At the PET-OMat-S+D3(BJ) (machine-learned potential) level, Sn2CSe6 (C222, orthorhombic) shows a mean atomic volume of 33.5 Å³ per atom.

At the PBE level, Nb4CN3 (Cmmm, orthorhombic) shows a formation energy per atom of -0.91 eV/atom.

According to r2SCAN, Cu2InAlO4 (C2/m, monoclinic) ((001) in-plane biaxial strain of +0.5%) has a mean atomic volume of 11.8 Å³ per atom.

According to PBEsol, In2GaAlSb4 (Cm, monoclinic) has an average Sb-site bond length (4 nearest neighbors) of 2.740 Å.

According to PBE, Mg2TiSiO6 (R3, rhombohedral) has a ρ_calc of 3.760 g/cm³, an average distance from each atom to its closest neighbor of 1.872 Å, a lattice constant a of 4.962 Å, a cell parameter along the c axis of 13.71 Å and an average Ti-site bond length (6 nearest neighbors) of 1.983 Å.

According to MACE-MPA-0 (machine-learned potential), HfAlN (P31m, trigonal) has a VRH shear modulus G of 57.94 GPa, a VRH Young's modulus of 156.3 GPa, an elastic modulus C11 of 244.8 GPa, an elastic modulus C12 of 125.0 GPa, an elastic modulus C13 of 128.3 GPa and an elastic modulus C33 of 301.6 GPa.

According to PBE, Ca4Ni19In5 (Pm, monoclinic) has a largest local magnetic moment (spin contribution) of 0.330 μ_B.

At the r2SCAN level, FePt2Ni (P3m1, trigonal) shows a ρ_calc of 15.37 g/cm³, an average distance from each atom to its closest neighbor of 2.558 Å, a lattice constant a of 2.686 Å, a cell parameter along the c axis of 8.728 Å and an average Fe-site bond length (12 nearest neighbors) of 2.621 Å. Experiment gives FePt2Ni (ferronickelplatinum, P4/mmm) a density of 15.39 g/cm³.

According to PBEsol, stannite-type CZGS has a mean atomic volume of 18.2 Å³ per atom.

According to PBEsol, 10H-silicon carbide (P3m1, trigonal) (-3.6% [0001] uniaxial strain) has a lattice constant a of 3.097 Å, a cell parameter along the c axis of 24.32 Å, a ρ_calc of 3.296 g/cm³, an average distance from each atom to its closest neighbor of 1.852 Å, a minimum first-shell distance around C of 1.850 Å and a maximum first-shell bond length around carbon of 1.882 Å. In experiments on unstrained SiC (10H, P3m1), a = 3.08, c = 25.18 Å. In experiments on unstrained SiC (hexagonal, P63mc), the density is 3.16 g/cm³.

According to PBE, PtBi2 (P31m) (-2% biaxial strain in the (0001) plane) has a lattice constant a of 6.544 Å, a cell parameter along the c axis of 6.481 Å, a ρ_calc of 12.71 g/cm³, an average distance from each atom to its closest neighbor of 2.821 Å, a minimum first-shell distance around Pt of 2.787 Å and a maximum first-shell bond length around platinum of 2.945 Å. Measurements on unstrained PtBi2 (pyrite, Pa-3) find a density of 13.526 g/cm³ (298 K). Measurements on unstrained PtBi2 (trigonal layered, P31m) find a = 6.571, c = 6.159 Å (single crystal).

According to PBEsol, Al2TaSbO8 (Cm, monoclinic) has a calculated VBM–CBM gap of 2.91 eV.

At the SCAN level, Ti2SiGe (Pmma, orthorhombic) ((010) in-plane biaxial strain of -1%) shows a mean atomic volume of 17.1 Å³ per atom.

At the PBEsol level, Sc2BiAlO6 (P-6m2) shows a reciprocal of the direction-averaged inverse hole effective mass of 0.904 mₑ.

At the LDA level, tetragonal bismuthyl bromide (P4/nmm, tetragonal) shows a VRH shear modulus G of 29.80 GPa, a VRH Young's modulus of 74.87 GPa, an elastic modulus C11 of 130.7 GPa, an elastic modulus C12 of 66.91 GPa and an elastic modulus C13 of 32.63 GPa.

According to r2SCAN, ScGaGeSiO7 (P1, triclinic) has a maximum first-shell bond length around gallium of 2.020 Å.